First-principles data

formula & space group & case & functional & calculated band gap E$_{g}$ [eV] & expt. \\
\hline
CaY2ZrO6 & R3 & +2.25% shear strain between [0001] and [11-20] & HSE06 & 6.28 & - \\
Sc2Te3 & Fddd & +3.6% shear strain between [100] and [001] & SCAN0 & 1.48 & - \\
HfTe$_{2}$ & P6$_{3}$mc & +1.6% biaxial strain in (0001), no Poisson relaxation & WC & 0.00 & - \\
CuAl2-type FeGe$_{2}$ & - & - & MS-PBEl & 0.00 & band gap 0 eV (metallic, no gap) \\
Y$_{2}$Hf$_{3}$N$_{4}$ & P$\bar{3}$m1 & using the Sc$_{2}$Hf$_{3}$N$_{4}$ cell parameters & r2SCAN & 0.00 & - \\
MgHg$_{2}$ZnSe$_{4}$ & R3m & using the MgHg$_{2}$ZnS$_{4}$ cell parameters & SCAN0 & 2.12 & - \\
Zr$_{4}$Fe$_{2}$Pt$_{2}$SbAs$_{3}$ & C2 & -4.5% biaxial strain parallel to (100) & vdW-DF & 0.98 & - \\
Mg$_{3}$NbIr$_{4}$ & I4/mmm & - & HSE06 & 0.00 & - \\
In$_{2}$Ga$_{2}$Te$_{3}$S & Cmmm & - & optB86b-vdW & 0.00 & - \\
MgTiRh$_{4}$Zn$_{2}$ & P4/mmm & ordered P4/mmm structure with 33% unlike-atom pairs & HSE06 & 0.00 & - \\
SOI$_{2}$ & P2$_{1}$/c & under an applied pressure of 1 GPa & DD-PBE0 & 1.87 & - \\
Ba$_{3}$Au$_{2}$Zn$_{2}$P$_{4}$ & P$\bar{3}$m1 & under an applied pressure of 8 GPa & PBEsol & 0.00 & - \\